Simulation summary

PET-OMAD-S (machine-learned potential) gives NbRh2Zn in I4/mmm, No. 139 (remark: without LO-TO splitting) a highest-frequency Γ mode without LO–TO splitting of 214 1/cm.
PET-MAD-S 1.6 (machine-learned potential) gives CsP2RbSr2 in P4mm, No. 99 (remark: without LO-TO splitting) a highest-frequency Γ mode without LO–TO splitting of 202 1/cm.
DFT-HSE06 gives K2Ca2SbBi in P4mm (remark: without LO-TO splitting) a highest-frequency Γ mode without LO–TO splitting of 198 1/cm.
DFT-r2SCAN gives SSe2Sr3 in P-3m1, No. 164 ([1-100] axis strained uniaxially by -0.5%) (remark: without LO-TO splitting) a highest-frequency Γ mode without LO–TO splitting of 236 1/cm.
PET-MAD-S 1.6 (machine-learned potential) gives P2SZr2 in I4/mmm, No. 139 (remark: without LO-TO splitting) a highest-frequency Γ mode without LO–TO splitting of 414 1/cm.
PET-OMat-S (machine-learned potential) predicts that Sr2MnO2Cl2 in I4/mmm (-1.6% uniaxial strain along [001]) (remark: without LO-TO splitting) has a highest-frequency Γ mode without LO–TO splitting of 493 1/cm.
r2SCAN+D3(BJ) gives C2GeSi in P-6m2, No. 187 ([1-100] axis strained uniaxially by +1.5%) (remark: without LO-TO splitting) a highest-frequency Γ mode without LO–TO splitting of 922 1/cm.
BLYP+D3(BJ) predicts that Freon 13 in Cmc21, No. 36 (P = 4 GPa) (remark: without LO-TO splitting) has a highest-frequency Γ mode without LO–TO splitting of 1083 1/cm.
SevenNet-l3i5 (machine-learned potential) predicts that F2Rb in I4/mmm, No. 139 (remark: without LO-TO splitting) has a highest-frequency Γ mode without LO–TO splitting of 428 1/cm.
PET-OMat-S (machine-learned potential) predicts that FeB-type MnB in Pnma (-2% biaxial strain in the (100) plane) (remark: without LO-TO splitting) has a highest-frequency Γ mode without LO–TO splitting of 792 1/cm.
DFT-r2SCAN predicts that MnNi5 in P4/mmm (remark: not the ground state; without LO-TO splitting) has a highest-frequency Γ mode without LO–TO splitting of 291 1/cm.
SevenNet-0 (machine-learned potential) gives NaO2RbZn in C2/c, No. 15 (at the lattice parameters of KNaZnO2) (remark: without LO-TO splitting) a highest-frequency Γ mode without LO–TO splitting of 502 1/cm.
DFT-HSE06 predicts that Cl6IrLiRb2 in I4/m, No. 87 (remark: without LO-TO splitting) has a highest-frequency Γ mode without LO–TO splitting of 334 1/cm.
DFT-r2SCAN gives MoReV2 in F-43m, No. 216 (remark: without LO-TO splitting) a highest-frequency Γ mode without LO–TO splitting of 308 1/cm.
DFT-PBEsol gives LaGe2 in I41/amd (on the lattice of LaSi2) (remark: without LO-TO splitting) a highest-frequency Γ mode without LO–TO splitting of 291 1/cm.
DFT-r2SCAN predicts that MgLi4P2 in P42/mnm (remark: without LO-TO splitting) has a highest-frequency Γ mode without LO–TO splitting of 559 1/cm.
PET-OMat-S (machine-learned potential) predicts that GaK2Se6Tl in Cm, No. 8 (remark: without LO-TO splitting) has a highest-frequency Γ mode without LO–TO splitting of 201 1/cm.
DFT (LDA) predicts that L12 CdPt3 (biaxially strained by +0.8% in the (001) plane) (remark: without LO-TO splitting) has a highest-frequency Γ mode without LO–TO splitting of 204 1/cm.
DFT-PBEsol predicts that Hf3ZrSn2 in P-4m2 (-0.5% biaxial strain in the (001) plane) (remark: without LO-TO splitting) has a highest-frequency Γ mode without LO–TO splitting of 232 1/cm.
DFT-PBEsol gives AuMg2Ni in Fm-3m, No. 225 (remark: without LO-TO splitting) a highest-frequency Γ mode without LO–TO splitting of 296 1/cm.
DFT-r2SCAN gives BeTe4Zn3 in P-43m, No. 215 (biaxially strained by -3% in the (001) plane) (remark: without LO-TO splitting) a highest-frequency Γ mode without LO–TO splitting of 434 1/cm.
DFT-PBEsol predicts that Sc3Ru2Al in P4/mmm (remark: without LO-TO splitting) has a highest-frequency Γ mode without LO–TO splitting of 327 1/cm.
DFT-PBEsol gives AgAsSr2 in R-3m, No. 166 (remark: without LO-TO splitting) a highest-frequency Γ mode without LO–TO splitting of 150 1/cm.
DFT-r2SCAN gives zircon lutetium vanadate ([110] axis strained uniaxially by +1%) (remark: without LO-TO splitting) a highest-frequency Γ mode without LO–TO splitting of 920 1/cm. In experiments on unstrained LuVO4 (I41/amd), the highest zone-centre phonon is 900 cm⁻¹ (single crystal, polarized micro-Raman spectroscopy).
DFT-r2SCAN gives KCaBr3 in Cmcm (-2.25% biaxial strain in the (001) plane, other dimensions held) (remark: without LO-TO splitting) a highest-frequency Γ mode without LO–TO splitting of 227 1/cm.
MACE-MPA-0 (machine-learned potential) gives Co2FeNPd in P4/mmm, No. 123 (+2.25% shear, axes [110] and [001]) (remark: without LO-TO splitting) a highest-frequency Γ mode without LO–TO splitting of 421 1/cm.
DFT-PBEsol gives Zn4RhCu in I4/mmm (remark: without LO-TO splitting) a highest-frequency Γ mode without LO–TO splitting of 294 1/cm.
DFT-PBEsol predicts that CoGaMg in I4mm, No. 107 (remark: without LO-TO splitting) has a highest-frequency Γ mode without LO–TO splitting of 303 1/cm.
HSE03 predicts that L12 Fe3Ga in Pm-3m, No. 221 (biaxially strained by +2% in the (001) plane) (remark: without LO-TO splitting) has a highest-frequency Γ mode without LO–TO splitting of 292 1/cm.
GAM gives AlAs3Ga3Sb in R3m, No. 160 (+3.6% shear, axes [0001] and [1-100]) (remark: doubtful: the pseudopotential, basis or grid may have caused an error; without LO-TO splitting) a highest-frequency Γ mode without LO–TO splitting of 317 1/cm.
PET-MAD-S 1.6 (machine-learned potential) predicts that V2Cu in P21/m (remark: without LO-TO splitting) has a highest-frequency Γ mode without LO–TO splitting of 275 1/cm.
DFT-r2SCAN gives Ir2PtTi3 in P4/mmm, No. 123 (+2.4% biaxial strain in (001), no Poisson relaxation) (remark: without LO-TO splitting) a highest-frequency Γ mode without LO–TO splitting of 288 1/cm.